Calculated properties

Task: estimate the DFT-r2SCAN result for tetragonal CaCl4F4Sr3 in P4mm.
Answer: formation energy per atom -3.58 eV atom⁻¹

Task: estimate the DFT-r2SCAN result for tetragonal Ag4F5Na in I4/m.
Answer: formation energy per atom -1.51 eV atom⁻¹

Task: estimate the DFT-r2SCAN result for monoclinic C4H4N8 in P21/c.
Answer: formation energy per atom 0.33 eV atom⁻¹

Q: What does DFT-r2SCAN give for orthorhombic KH2AsO4 (monopotassium arsenate) in Fdd2?
A: The formation energy per atom is -1.47 eV atom⁻¹.
Experimentally, KH2AsO4 (I-42d) has a formation enthalpy of -1180.7 kJ/mol (298 K).

Task: estimate the DFT-r2SCAN result for PrCo4As12 in Im-3.
Answer: formation energy per atom -0.35 eV atom⁻¹

Task: estimate the DFT-r2SCAN result for hexagonal Mn6Sn6Zr in P6/mmm.
Answer: formation energy per atom -0.14 eV atom⁻¹

Q: What does DFT-r2SCAN give for hexagonal CMn2Zn in P63/mmc?
A: The formation energy per atom is -0.08 eV atom⁻¹.

Task: estimate the DFT-r2SCAN result for Zn2SiO4 in I-42d.
Answer: formation energy per atom -2.25 eV atom⁻¹
Experimentally, Zn2SiO4 (R-3) has a formation enthalpy of -1636.7 kJ/mol (298 K).

Q: What does r2SCAN+U give for monoclinic CrF4Na in P21/c?
A: The formation energy per atom is -3.07 eV atom⁻¹.

Task: estimate the r2SCAN+U result for hexagonal cesium magnesium trichloride.
Answer: formation energy per atom -2.27 eV atom⁻¹

Q: What does r2SCAN+rVV10 give for β-BiCsS2?
A: The formation energy per atom is -0.91 eV atom⁻¹.

Q: What does r2SCAN+U give for tetragonal Ba4Cu4MnNd4O22Ti3 in P4mm?
A: The formation energy per atom is -2.84 eV atom⁻¹.

Task: estimate the DFT-r2SCAN result for rhombohedral Cr3Cu2S8Sb in R-3m.
Answer: formation energy per atom -0.77 eV atom⁻¹

Q: What does r2SCAN+rVV10 give for orthorhombic NaTeF5 (sodium pentafluorotellurate(IV)) in Pbcm?
A: The formation energy per atom is -2.54 eV atom⁻¹.

Q: What does r2SCAN+rVV10 give for tetragonal As4HgMgPb2 in I-4?
A: The formation energy per atom is -0.06 eV atom⁻¹.

Task: estimate the DFT-r2SCAN result for L12 ScAl3 in Pm-3m.
Answer: formation energy per atom -0.48 eV atom⁻¹
Experimentally, it has a formation enthalpy of -174 kJ/mol, or -0.451 eV/atom (L12 ordered cubic, 300 K).